Crystal, Symmetry, Functional, Result, lab value
Na3Cd2CoO6, C2/m, HSE06 hybrid DFT, calculated min. direct gap 0.61 eV, -
RbMgGaF6, Imma, r2SCAN meta-GGA, average Bader volume per Rb atom 29.7 Å³; average Bader volume per Mg atom 4.4 Å³; average Bader volume per Ga atom 6.3 Å³; average Bader volume per F atom 15.0 Å³, -
BaNiO2, "Cmcm, #63", r2SCAN+U, stiffness matrix element C44 24.7 GPa; stiffness matrix element C55 9.8 GPa; stiffness matrix element C66 40.6 GPa, -
Ba2ZnSi2S7, C2/c, r2SCAN+rVV10, stiffness matrix element C11 90.6 GPa; stiffness matrix element C12 25.1 GPa; stiffness matrix element C13 30.5 GPa; stiffness matrix element C22 70.6 GPa; stiffness matrix element C23 23.6 GPa; stiffness matrix element C33 83.2 GPa, -
MgZr3Zn4, "I4/mmm, #139", r2SCAN meta-GGA, "abs. cross section per particle volume (small sphere in water, 400–700 nm) 13 μm²/μm³; abs. cross section per particle volume (small sphere in water, 700–1350 nm) 5.1 μm²/μm³", -
Ta6Cr5Al, "Immm, #71", r2SCAN meta-GGA, B0 207 GPa, -
Hf6PtAs2, "P-62m, #189", r2SCAN meta-GGA, Re(ε) at 633 nm 0.51; imaginary part of the dielectric function at 633 nm 27, -
Sc3Sb2Se, "Immm, #71", r2SCAN meta-GGA, electric field gradient Vzz at Sb -0.35 ×10²¹ V/m²; ηQ(Sb) 0.57; magnitude of e²qQ/h at the Sb site 4.63 MHz; Sb NQR frequency ν_NQR (highest line) 1.32 MHz; electric field gradient Vzz at Se -1.81 ×10²¹ V/m²; ηQ(Se) 0.12, -
Bi2Pt2O7, Fd-3m, r2SCAN meta-GGA, density of states effective mass for electrons 4.3 m₀; effective density of states for electrons at T = 300 K 2.2e+20 cm^-3; energy distance from the lowest conduction band to the next 0.00 eV; hole effective mass 1.6 m₀; DOS effective mass m*_DOS (holes) 3.5 m₀; effective DOS Nv (T = 300 K) 1.7e+20 cm^-3, -
WFe6Al5, "Cmmm, #65", r2SCAN meta-GGA, electronic density of states N(EF) with SO coupling 0.52 per eV per atom; E_coh with spin-orbit coupling 4.58 eV per atom, -
Fe2InBr6Cl2, "P1, #1", HSE06 hybrid DFT, calculated min. direct gap 1.53 eV, -
RbSrH2F, "P4/mmm, #123", r2SCAN meta-GGA, average Bader volume per Rb atom 31.5 Å³; average Bader volume per Sr atom 19.0 Å³; average Bader volume per H atom 19.0 Å³; average Bader volume per F atom 20.1 Å³, -
RbK2Sn2Br7, "Imm2, #44", HSE06 hybrid DFT, calculated min. direct gap 2.31 eV; calculated band gap including spin-orbit coupling 2.20 eV; calculated minimum vertical band gap in the presence of SOC 2.20 eV, -
EuSc2Te4, "P2/m, #10", r2SCAN+rVV10, shortest Sc–Te distance 2.87 Å; shortest Eu–Te distance 3.17 Å, -
Pd7SnBi2As2, "I4/mmm, #139", r2SCAN meta-GGA, electronic density of states N(EF) with SO coupling 0.27 per eV per atom, -
Co2NiPt, I-4m2, r2SCAN meta-GGA, 3d orbital population per Co atom (occupied states) 7.7; barycentre of the filled part of the Co 3d band referenced to the Fermi energy -2.85 eV; 3d orbital population per Ni atom (occupied states) 8.8; barycentre of the filled part of the Ni 3d band referenced to the Fermi energy -2.20 eV; 5d orbital population per Pt atom (occupied states) 9.0; barycentre of the filled part of the Pt 5d band referenced to the Fermi energy -4.17 eV, -
CsNaMg2Sb2, "P4mm, #99", r2SCAN+rVV10, mean Bader effective charge QB of Cs 0.70 e; mean Bader effective charge QB of Na 0.83 e; mean Bader effective charge QB of Mg 1.54 e; mean Bader effective charge QB of Sb -2.30 e, -
Pd3In2Sb2, "P21/c, #14", r2SCAN meta-GGA, shortest Pd–Sb distance 2.61 Å; shortest Pd–In distance 2.70 Å, -
Mg6PdSn2, P-62m, r2SCAN meta-GGA, "abs. cross section per particle volume (small sphere in water, 400–700 nm) 11 μm²/μm³; abs. cross section per particle volume (small sphere in water, 700–1350 nm) 3.5 μm²/μm³", -
AlBr3, "P21/c, #14", r2SCAN+rVV10, atomic volume 32.0 Å³/atom, volume = 33.86 Å³/atom (diffraction)
Bi3Mg2Nb3O14, R-3m, r2SCAN shifted to the HSE06 gap, refractive index perpendicular to the c axis at 589 nm 2.46; real part of the refractive index for E ∥ c at 589 nm 2.64, -
Fr2NaCrH6, "P-3m1, #164", r2SCAN shifted to the HSE06 gap, photon energy hν at the 1 per micron onset of direct absorption 5.03 eV; calculated optical absorption onset relative to Eg 0.31 eV; photon energy hν at the 10 per micron onset of direct absorption 5.73 eV; α at 589 nm (direct transitions only) 0.00 per μm; ideal solar cell efficiency for a 0.5 μm thick absorber with direct absorption only 0.0 %, -
Lu2TiO5, "Pnma, #62", r2SCAN meta-GGA, hole effective mass along the b axis 1.5 m₀; hole effective mass along the c axis 1.6 m₀; a-axis hole effective mass 26 m₀, -
La2Y3Au2, C2/m, r2SCAN meta-GGA, stiffness matrix element C11 79.3 GPa; stiffness matrix element C12 37.1 GPa; stiffness matrix element C13 41.5 GPa; stiffness matrix element C22 75.5 GPa; stiffness matrix element C23 35.3 GPa; stiffness matrix element C33 74.7 GPa, -